{"formula": "K4SnS4", "sg": "P-43m", "case": "+1.5% (001) biaxial strain", "xc": "PBEsol+D3(BJ)", "calculated energy gap [eV]": 1.96}
{"formula": "GaSb", "sg": "Pmmn", "case": "on the lattice of AlSb", "xc": "PW91", "calculated energy gap [eV]": 0.00, "expt.": "unstrained GaSb (F-43m): band gap = 0.8 eV (80 K, optical absorption edge)"}
{"formula": "SrAgSH", "sg": "P4/nmm", "xc": "HSE06@PBE", "calculated energy gap [eV]": 2.36}
{"formula": "Tl2Al2SSe3", "sg": "P3m1", "xc": "HSE06", "calculated energy gap [eV]": 1.43}
{"formula": "AsNbS4", "sg": "P-6m2", "case": "lattice parameters set to SbNbS4 values", "xc": "r2SCAN+rVV10", "calculated energy gap [eV]": 0.00}
{"formula": "AlB5N6", "sg": "P-62m", "case": "uniaxial strain ε = +1.5% along [1-100]", "xc": "HSE06@PBE", "calculated energy gap [eV]": 5.17}
{"formula": "ScNiBi", "sg": "F-43m", "case": "lattice parameters set to ScNiSb values", "xc": "r²SCAN", "calculated energy gap [eV]": 0.26}
{"formula": "TaSbO5", "sg": "Cmmm", "case": "at 20 GPa", "xc": "HSE06@PBE", "calculated energy gap [eV]": 2.80}